* Sb5AlP6 (Pm): PET-OMat-S (machine-learned potential) (remark: without LO-TO splitting) ω$_{max}$(Γ) 364 1/cm
* TaFe6Si6 (P6/mmm): PW91 (remark: not the ground state) DOS within ~0.4 eV of E$_F$ 0.841 states/eV per atom, near-E$_F$ spin polarization -42.23 %, largest atomic spin magnetic moment 1.287 μ_B
* orthorhombic HfSnSi$_2$O$_8$ (Pmmm, orthorhombic): PBE directional harmonic mean hole mass ⟨1/m$_h$*⟩⁻¹ 2.069 m₀
* WNbS$_4$ (tungsten niobium sulfide), sheet: PBE DOS within ~0.2 eV of E$_F$ 0.446 states/eV per atom
* trigonal Mg$_3$PSb (P3m1, trigonal): PBE0@PBE calculated bandgap energy 1.82 eV
* 8H-zinc monosulfide, +0.75% [0001] uniaxial strain: SevenNet-0 (machine-learned potential) atomic volume 20.3 Å3/atom [experiment: unstrained ZnS (8-layer polytype, P63mc): volume = 19.71 Å³/atom (diffraction)]
* hexagonal MoZrN$_2$ (molybdenum zirconium nitride) (P-6m2, hexagonal): LDA ΔH$_f$ -1.49 eV/atom
* orthorhombic SnGeSi$_2$O$_8$ (Immm, orthorhombic), external pressure of 6 GPa: PBEsol static k value 12.9